First-principles data

1. w-boron nitride in P6₃mc, #186: DFT-PBE theoretical smallest valence-to-conduction band gap at the same k-point 8.282 eV; vs lab value: BN (hexagonal (h-BN), P63/mmc): smallest direct gap 6.45 eV (film, doped, 300 K, photocurrent excitation spectroscopy)
2. CaHCl (calcium hydride chloride) in P4/nmm, #129, on the lattice of SrHCl: HSE06@PBE theoretical smallest valence-to-conduction band gap at the same k-point 5.153 eV
3. ordered In₁.₅Ga₀.₅O₃ in R3, #146: HSE06@PBE theoretical smallest valence-to-conduction band gap at the same k-point 3.038 eV
4. Ba2ScSbO6 in P4/mmm: HSEsol theoretical smallest valence-to-conduction band gap at the same k-point 2.238 eV; vs lab value: Ba2ScSbO6 (Fm-3m): band gap 4.2 eV (powder, diffuse reflectance)